Calculated properties

The (10-10) surface of Na15LiRh8F48 [P3] was studied in r2SCAN meta-GGA, where its surface energy σ equals 0.31 J/m^2.

In2Ti4N3 [R-3m] was studied in r2SCAN meta-GGA, where its modulus of elasticity in shear equals 97.5 GPa and its modulus of elasticity equals 245 GPa.

Cs2ZnTe2 [Ibam] was studied in r²SCAN+rVV10, where its theoretical density equals 4.65 g/cm3 and its cohesive energy equals 2.73 eV per atom.

AlO3Sb [R-3, rhombohedral] was studied in HSE06+D3, where its computed bandgap energy equals 3.68 eV.

barium borate [Pbcn, orthorhombic] was studied in r2SCAN meta-GGA, where its cell volume per atom equals 14.1 A^3/atom. As measured, BaB2O4 (R3c) has a volume of 13.70 Å³/atom (153 K, diffraction).

Within HSE06 hybrid DFT, AlInO3 [P63mc, hexagonal] is found to have a computed bandgap energy of 3.98 eV.

Within r2SCAN meta-GGA, a (0001)-oriented C2Mo2O2W surface [R-3m, rhombohedral] is found to have a surface energy σ of 0.04 J/m^2.

Within r2SCAN meta-GGA, a (010)-oriented CaSn surface [Cmcm, orthorhombic] is found to have a work function Φ of 2.42 eV.

Within r²SCAN+rVV10, Cs2Cu3InTe4 [Ibam, orthorhombic] is found to have a cell volume per atom of 29.8 A^3/atom.

CuK2Ni4Sn3 [I4/mmm, tetragonal] was studied in r²SCAN+rVV10, where its theoretical density equals 5.35 g/cm3, its energy above the convex hull of competing phases equals 116 meV per atom, its cohesive energy equals 3.70 eV per atom and its density of states at the Fermi level equals 0.43 per eV per atom.

MoTe4W [Pnma, orthorhombic] was studied in HSE06 hybrid DFT, where its computed bandgap energy equals 1.10 eV.

Ba28In24OSe19 [Cm, monoclinic] was studied in HSE06 hybrid DFT, where its computed bandgap energy equals 0.00 eV.